When ZrTi2Ga5(001) (space group I4/mmm, no. 139) is calculated with r2SCAN, the surface energy is 1.60 J/m2.
In experiments on AgGaSeS (alloy, I-42d), the band gap is 2.33 eV (nanostructure, UV-vis absorption edge extrapolation). When AgGaSeS (space group Cc, no. 9) is calculated with HSE06+D3, the calculated band gap is 1.92 eV.
We ran G0W0@r2SCAN on InGa2AlO6 (space group Pna21, no. 33) and found that its calculated band gap by G0W0 is 4.97 eV.
When LaVO3 (space group Pnma) (bands: r2scan, kelvin: 600) is calculated with r2SCAN+DMFT on the frontier bands at 600 K, the instantaneous local moment along one axis by DMFT on the frontier bands is 1.98 μB.
When 2H-LaBr2 (space group P63/mmc) is calculated with HSE06, the calculated band gap is 1.17 eV.
When NbSi(010) (space group Cmcm, no. 63) is calculated with RPBE (remark: on (010), next to Nb and Si), the barrier to splitting gaseous N2 in RPBE is 1.88 eV, the barrier to splitting adsorbed N2 in RPBE is 2.51 eV, the transition-state energy for splitting N2 in RPBE is 1.882 eV and the energy of N2's fragments side by side in RPBE is 0.00 eV.
We ran r2SCAN on LiNd2Ni11Ge8 (space group Amm2, no. 38) (non-spin-polarized) and found that its density is 8.26 g/cm³ and its states at Fermi level is 0.575 per eV per atom.
Experimentally, Gd2O2S (P-3m1) has an optical gap of 4.6 eV (roughly, at an unstated temperature). When hexagonal Gd2O2S is calculated with HSE06, the calculated least direct gap is 4.32 eV and the calculated band gap with spin-orbit coupling is 4.04 eV.
We ran r2SCAN+rVV10 on PtTl2 (space group I4/mcm, no. 140) and found that its density is 15.16 g/cm³, its energy above competing phases is 13 meV/atom, its cohesive energy is 3.72 eV/atom and its states at Fermi level is 0.36 per eV per atom.
We ran r2SCAN on Ni_i in Ni7Pt3 (space group Pmm2, no. 25) (remark: with the framework broken) and found that its binding energy of one added Ni atom is -2.99 eV.
When LiNb2O5 (space group Cmcm) is calculated with HSE06, the largest atomic moment is 0.16 μB and the magnetisation is 0.00 T.
When Sn2Te5 (space group C2/m, no. 12) is calculated with r2SCAN, the volume is 32.1 Å³/atom.